First-principles data

formula & space group & case & theory & remark & result & measured \\
\hline
epsilon-TaN & P$\bar{6}$2m & Bi$_{Ta}$ defect (6-fold site), 1 of 18 replaced & vdW-DF-C09 & doubtful: it includes the strain energy of another functional's geometry & substitution energy 7.85 eV & - \\
CrCoPt$_2$ & I4/mmm & - & r²SCAN & not the ground state & electronic DOS in a window of about ±0.2 eV centered on the Fermi energy 0.690 states/eV per atom; average Fermi velocity 3.319 10⁵ m/s; spin polarization around the Fermi energy 10.71 %; largest local magnetic moment (spin contribution) 2.682 μB & - \\
MgTa2O6 & P42/mnm & Mn substituting for Mg, 1 in 4 & HISS & - & calculated maximum gap around the Fermi energy 3.736 eV; calculated E$_{gap}$ (HOMO-LUMO) 3.736 eV; total spin moment per cell 5 μB & undoped MgTa2O6 (P42/mnm): band gap 4.28 eV (absorption edge in optical transmission) \\
PtCuAl & P$\bar{3}$m1 & (11$\bar{2}$0) surface, 4.2 Å thick & r²SCAN+SOC & doubtful: it includes the strain energy of another functional's geometry & E$_{surf}$ 1.55 J m-2 & - \\